1. CuMg3O4 (Pm-3m): DFT (r2SCAN) energy of formation -2.39 eV/atom
2. Ruddlesden-Popper Ba3Zr2S7 (I4/mmm, #139): DFT (r2SCAN) volume 26.9 Å³/atom; vs measured: volume = 26.55 Å³/atom (295 K, diffraction)
3. Ge2TeS (P21/m): HSE06 with spin-orbit coupling calculated band gap 0.83 eV
4. MgSnAsP (Cc, #9), temperature: 300: DFT (r2SCAN) lattice thermal conductivity along c at 300 K by the Boltzmann equation in r2SCAN 14.77 W/(m K), rise in the lattice thermal conductivity in r2SCAN at 300 K with one isotope of each element 3.2 %
5. AlSiO3 (P-31m), (11-24) surface: r2SCAN+rVV10 surface energy 1.92 J/m2
6. Hg3SbBr2Cl (Pm, #6), carriers: both: hybrid DFT (HSE06) electron mass in HSE06, in the lightest direction 0.10 mₑ, electron mass in HSE06, in the heaviest direction 0.81 mₑ, density-of-states mass of the electrons in HSE06 0.27 mₑ, assured density-of-states mass of the electrons in HSE06 0.27 mₑ, complexity factor of the electrons in HSE06 1.5, assured complexity factor of the electrons in HSE06 1.5
7. POBr3 (Pnma), (101) surface: r2SCAN+rVV10 surface energy 0.13 J/m2
8. scandium indium sulfide (Sc3InS6) (I4_1/amd, #141): hybrid DFT (HSE06) calculated band gap with spin-orbit coupling 1.84 eV, density 3.19 g/cm³, energy above competing phases 6 meV/atom
9. K3Hg4F12 (Im-3): G0W0 from r2SCAN narrowing of the bands at the Fermi level by G0W0 from r2SCAN -7 %, occupied bandwidth by G0W0 from r2SCAN 6.60 eV, quasiparticle weight Z at the Fermi level by G0W0 from r2SCAN 0.509
10. FeB-type YCu (Pnma): G0W0 from r2SCAN lifetime of electrons at 2 eV by G0W0 2.97 fs, inelastic mean free path of electrons at 2 eV by G0W0 1.1 nm, inelastic mean free path of electrons at 5 eV by G0W0 0.3 nm, lifetime of holes at 2 eV by G0W0 4.0 fs, inelastic mean free path of holes at 2 eV by G0W0 1.2 nm
11. Mn-Pt-Al compound MnPtAl (P6_3/mmc, #194): DFT (r2SCAN) ratio of the second-greatest to the greatest of the three principal plasma energies 0.92, share of sunlight that a flat surface absorbs 37 %, transmittance of daylight through a film 10 nm thick 30 %, plasmonic quality −ε1/ε2 at 633 nm 0.25, reflectance at 633 nm 56 %, contrast of the reflectance between polarisations at 633 nm 8 points
12. yttrium telluride (YTe2) (P4/nmm, #129), (211) surface plane: r2SCAN+rVV10 surface energy 0.53 J/m2